BaFeAsO6 [P312], on the lattice of BaRuAsO6 by MACE-MPA-0 (machine-learned potential) (remark: without LO-TO splitting) => maximum zone-center phonon frequency (no LO-TO splitting) 585 cm^-1
B1 OSr, biaxially strained by -0.8% in the (001) plane by r2SCAN+D3(BJ)-ATM (remark: without LO-TO splitting) => maximum zone-center phonon frequency (no LO-TO splitting) 236 cm^-1 [observed: unstrained OSr (Fm-3m): highest zone-centre phonon 227 cm⁻¹ (infrared dielectric response)]
Cu3N [Pm-3m], +2.4% biaxial strain in the (110) plane, other dimensions held by HSE06 (remark: without LO-TO splitting) => maximum zone-center phonon frequency (no LO-TO splitting) 626 cm^-1 [observed: Cu3N (cubic anti-ReO3, Pm-3m): highest zone-centre phonon 629.1 cm⁻¹ (film, FTIR reflectivity and transmissivity)]
orthorhombic Ag₂AsBaPSr [Imm2] by r²SCAN => density 5.901 g/cm^3, mean nearest-neighbour distance 2.848 Å, lattice constant a 4.521 Å, lattice parameter b 17.35 Å, c-axis lattice parameter 7.842 Å, average distance from Sr to its 12 nearest neighbors 3.386 Å